Computed values

bismuth indate (BiInO3) (R32) was studied in HSE06@PBE, where its calculated width of the largest electronic gap close to EF equals 2.824 eV and its calculated HOMO-LUMO energy gap ΔEHL equals 2.824 eV.
Within HSEsol, N on the O site (site 1 of 2) in ThHfSi2O8 (I-4m2) (1/24 substitution) is found to have a calculated width of the largest electronic gap close to EF of 4.342 eV, a calculated HOMO-LUMO energy gap ΔEHL of 0.000 eV, a total spin magnetic moment of the cell of 1 μ_B and a largest local magnetic moment (spin contribution) of 0.501 μ_B.
γ-trigermanium tetranitride (Fd-3m) was studied in HSE06@PBE, where its calculated width of the largest electronic gap close to EF equals 3.332 eV and its calculated HOMO-LUMO energy gap ΔEHL equals 3.332 eV.
Within HSE06, Ga on the Sn site in SnHfS2Se2 (P3m1) (1/4 substitution) (remark: doubtful) is found to have a calculated width of the largest electronic gap close to EF of 0.912 eV, a total spin magnetic moment of the cell of 0.000 μ_B and a largest local magnetic moment (spin contribution) of 0.000 μ_B.
GaAlO3 (R32) was studied in PBEsol+D3(BJ), where its calculated width of the largest electronic gap close to EF equals 3.963 eV and its calculated HOMO-LUMO energy gap ΔEHL equals 3.963 eV. When GaAlO3 (alloy, R-3c) is measured, the band gap is 6.45 eV (film, XPS energy-loss onset).
Within rev-vdW-DF2, SnAl7Se6S2 (Cm) (middle dopant–dopant configuration) is found to have a calculated width of the largest electronic gap close to EF of 0.959 eV and a calculated HOMO-LUMO energy gap ΔEHL of 0.000 eV.
Y on the Hf site in ordered Hf0.5Zr0.5O2 (P-4m2) (dopant: Y, 25%) was studied in HSEsol, where its calculated width of the largest electronic gap close to EF equals 5.507 eV, its calculated HOMO-LUMO energy gap ΔEHL equals 0.000 eV, its total spin magnetic moment of the cell equals 1 μ_B and its largest local magnetic moment (spin contribution) equals 0.087 μ_B.
Within HSE06@PBE, NaInSe2 (R-3m) is found to have a calculated width of the largest electronic gap close to EF of 1.845 eV and a calculated HOMO-LUMO energy gap ΔEHL of 1.845 eV.
A neutral O vacancy in ZnO (Immm) (under -1% of biaxial strain in the (110) plane, 32-atom cell) was studied in PBE+D3(BJ), where its calculated width of the largest electronic gap close to EF equals 1.265 eV and its calculated HOMO-LUMO energy gap ΔEHL equals 1.265 eV. Experiment gives undoped ZnO (hexagonal, P63mc) a band gap of 3.35 eV.
Within HSEsol, HfSiC2 (R3m) (under +2.25% of biaxial strain in the (0001) plane (on the ordered crystal's own axes)) is found to have a calculated width of the largest electronic gap close to EF of 2.057 eV and a calculated HOMO-LUMO energy gap ΔEHL of 2.057 eV.
Within PBE, a neutral N monovacancy in gallium mononitride (GaN) (periodic cell with 36 atoms) is found to have a calculated width of the largest electronic gap close to EF of 2.052 eV and a calculated HOMO-LUMO energy gap ΔEHL of 0.000 eV. Experimentally, undoped GaN (wurtzite, P63mc) has a band gap of 3.4 eV (at Γ).
Within PBEsol, InSc3Y3N7 (R3m) is found to have a calculated width of the largest electronic gap close to EF of 0.270 eV and a calculated HOMO-LUMO energy gap ΔEHL of 0.270 eV.
Lu on the Ca site in ordered Sr0.5Ca0.5F2 (P4/mmm) (1/4 substitution) was studied in RPBE, where its calculated width of the largest electronic gap close to EF equals 6.526 eV and its calculated HOMO-LUMO energy gap ΔEHL equals 0.000 eV.
A neutral Mo-on-W antisite in a sheet of ordered W0.5Mo0.5S2 (periodic cell with 36 atoms) was studied in GFN1-xTB (tight binding), where its calculated width of the largest electronic gap close to EF equals 1.609 eV and its calculated HOMO-LUMO energy gap ΔEHL equals 1.609 eV.
Within HSE06, ordered AlP0.25As0.75 (Amm2) is found to have a calculated width of the largest electronic gap close to EF of 1.966 eV and a calculated HOMO-LUMO energy gap ΔEHL of 1.966 eV.
A neutral Li-on-Si antisite in LiSiNO (Pca2_1) (periodic cell with 32 atoms) was studied in PW91, where its calculated width of the largest electronic gap close to EF equals 5.213 eV and its calculated HOMO-LUMO energy gap ΔEHL equals 0.000 eV.
Al on the Sn site in ordered Sn0.25Si0.75C (P-43m) (1/8 substitution) was studied in r2SCAN, where its calculated width of the largest electronic gap close to EF equals 1.965 eV and its calculated HOMO-LUMO energy gap ΔEHL equals 0.000 eV.
Within PBEsol, ordered NaTa0.5Nb0.5O3 (R3) is found to have a calculated width of the largest electronic gap close to EF of 2.687 eV and a calculated HOMO-LUMO energy gap ΔEHL of 2.687 eV.
hexaboron monoxide (B6O) (R-3m) was studied in HSE06, where its calculated width of the largest electronic gap close to EF equals 2.797 eV and its calculated HOMO-LUMO energy gap ΔEHL equals 2.797 eV.
Ba substituting for Rb in Rb2MnS2 (Ibam) (25% Ba) was studied in HSE06, where its calculated width of the largest electronic gap close to EF equals 1.868 eV, its calculated HOMO-LUMO energy gap ΔEHL equals 0.265 eV, its total spin magnetic moment of the cell equals 9 μ_B and its largest local magnetic moment (spin contribution) equals 4.114 μ_B.
Br on the Se site (site 4 of 4) in a sheet of BiSb3Se4Te2 (1/8 substitution) was studied in HSE06, where its calculated width of the largest electronic gap close to EF equals 0.993 eV and its calculated HOMO-LUMO energy gap ΔEHL equals 0.000 eV.
Se substituting for S in zinc-blende ZnS (F-43m) (1 in 16) was studied in r2SCAN, where its calculated width of the largest electronic gap close to EF equals 2.630 eV and its calculated HOMO-LUMO energy gap ΔEHL equals 2.630 eV. In the lab, undoped ZnS (cubic, F-43m) shows a band gap of 3.68 eV (298 K).
zinc-blende SiGe (F-43m) was studied in PBE, where its calculated width of the largest electronic gap close to EF equals 0.566 eV and its calculated HOMO-LUMO energy gap ΔEHL equals 0.566 eV. In the lab, Si0.5Ge0.5 (alloy, amorphous) shows an optical gap of 1.45 eV (film, hydrogenated a-Si,Ge:H, about 50 at.% Ge, glow discharge, Tauc plot).
Mg substituting for Sb (site 1 of 2) in a sheet of GeSb2Te4 (1 in 8) was studied in PBEsol, where its calculated width of the largest electronic gap close to EF equals 0.480 eV and its calculated HOMO-LUMO energy gap ΔEHL equals 0.000 eV.